First-principles data

PBEsol gives Cs2SnCl6 (111) [No. 225] (17.3 Å thick film) a surface energy of 0.08 J/m2.

PBEsol gives MnP-type NiGe (001) (5.7 Å thick film) a mean distance to the nearest neighbour of 2.316 Å, a distance between the film's outermost nuclei of 4.438 Å and a shortest distance between two atoms of 2.303 Å.

HSE06 gives a (110)-cut slab of AlAs (~8 Å thick) an electron affinity of 4.04 eV.

r2SCAN gives TiSi3O8 [No. 71] a calculated band gap of 2.25 eV.

PBEsol gives Ti8CN3 [No. 21] a volume of 12.5 Å³/atom.

PBE gives YInN2 (11-20) [No. 166] (3.4 Å thick film) an electron affinity of 3.44 eV.

rev-vdW-DF2 predicts that a free-standing 2D crystal of MnFeSe2 [No. 115] (2L) has a mean distance to the nearest neighbour of 2.356 Å, a height between the outermost atoms of 8.806 Å and a mean spacing of the layers of 5.719 Å.

r2SCAN gives Cd8ZnHg3S2Se10 [P1] a density of 6.010 g/cm³, a mean distance to the nearest neighbour of 2.581 Å, a lattice constant a of 8.216 Å, a lattice constant b of 8.578 Å, a lattice constant c of 11.06 Å and a mean distance from Hg to its 4 nearest neighbours of 2.669 Å.

LDA gives SnSi3 (11-20) [No. 156] (slab thickness 8.1 Å, H-passivated) (remark: doubtful: it includes the strain energy of another functional's geometry) a surface energy relative to the bulk and H2 molecules of 0.013 J/m².

PBEsol gives a free-standing 2D crystal of TiSnSe4 [No. 12] (3L) a work function of 5.75 eV.

PET-OMat-S (machine-learned potential) predicts that a sheet of PdTaNbS6 [Cm] (1 layer) (remark: doubtful: it includes the strain energy of another functional's geometry) has a formation energy of -0.83 eV/atom.

LDA gives the (11-20) surface of PdTeSe [P3m1] (9.8 Å film) (remark: doubtful: it includes the strain energy of another functional's geometry) a surface energy of 0.77 J/m2.

PBE gives Mg3NP (100) [No. 62] (11.8 Å thick film) an electron affinity of 2.24 eV.

r²SCAN+D3(BJ)-ATM gives neutral Zr(Ti) (site 1 of 3) in ZrTi5N6 [No. 12] (24-atom supercell) a density of states within about 0.4 eV of the Fermi level of 0.391 states/eV per atom.

MACE-MPA-0+D3(BJ) (machine-learned potential) predicts that a free-standing 2D crystal of CdBiO2Cl [No. 11] (2L) has a cleavage energy of 0.93 J/m2.

PBEsol predicts that Ba-122 (BaFe2As2) has a density of states within about 0.2 eV of the Fermi level of 0.628 states/eV per atom.

PBEsol gives the (111) surface of L12 AuCu3 [Pm-3m] (4.3 Å film) a mean distance to the nearest neighbour of 2.561 Å, a distance between the film's outermost nuclei of 2.328 Å and a shortest distance between two atoms of 2.539 Å.

PBEsol predicts that the (111) surface of Cs2TeI6 [Fm-3m] (6.7 Å film) has a mean distance to the nearest neighbour of 3.145 Å, a distance between the film's outermost nuclei of 3.392 Å and a shortest distance between two atoms of 2.938 Å.

LDA predicts that Y3Si2F [No. 115] has a density of states within about 0.4 eV of the Fermi level of 0.684 states/eV per atom.

RPBE predicts that TiVMo2O8 [No. 2] (remark: doubtful: it includes the strain energy of another functional's geometry) has a formation energy of -2.04 eV/atom.

PBEsol predicts that Se(P) (site 1 of 4) in Cu4SnP10 [No. 160] (sublattice concentration 1/20) has a calculated gap between filled and empty levels of 0.000 eV.

PBE+D3(BJ) gives a free-standing 2D crystal of InGaSSe [No. 160] (4L) a cleavage energy of 0.31 J/m2.

PBEsol predicts that TaNb2N3 (010) [No. 8] (7.3 Å thick film) has a density of states within about 0.2 eV of the Fermi level of 0.557 states/eV per atom.

LDA predicts that Mg(Zn) (site 3 of 5) in CdZn5O6 [No. 156] (dopant: Mg, 20%) has a lattice constant a of 3.232 Å, a lattice constant c of 15.87 Å, a mean distance from the doped site to its 4 nearest neighbours of 1.953 Å and a change in volume per atom of 0.247 %.

LDA gives corundum-type In2O3 (0001) (4.8 Å thick film) a mean distance to the nearest neighbour of 2.006 Å, a distance between the film's outermost nuclei of 3.101 Å and a shortest distance between two atoms of 1.975 Å.

PBEsol predicts that neutral Si(C) (next to 1 Hf and 3 Si) in HfSiC2 [No. 156] (32-atom supercell, referenced to the pure elements) (remark: doubtful: it includes the strain energy of another functional's geometry) has a formation energy of 1.35 eV.

r2SCAN predicts that LiFeP [No. 129] has a density of states within about 0.4 eV of the Fermi level of 0.470 states/eV per atom.

r²SCAN+D3(BJ) gives a sheet of beta-InSe [P63/mmc] (1 layer) an electron affinity of 4.20 eV. Experiment gives InSe (layered, R3m) an electron affinity of 4.45 eV (few layers).

LDA predicts that a neutral C interstitial in MnCoPt3Ni3 [P-4m2] (32-atom cell) (remark: doubtful) has a net spin moment of the cell of 1.555 μB.

PET-MAD-S 1.6 (machine-learned potential) gives Al(Si) (site 2 of 2) in Pd2Si [No. 157] (sublattice concentration 1/9) a substitution energy of -0.20 eV.

r2SCAN predicts that zincblende GaP has a bulk modulus of 91 GPa. Experiment gives it a bulk modulus of 88.7 GPa (zincblende).

PBE gives In2TeS (100) [No. 31] (8.4 Å thick film) a calculated smallest direct gap of 1.210 eV.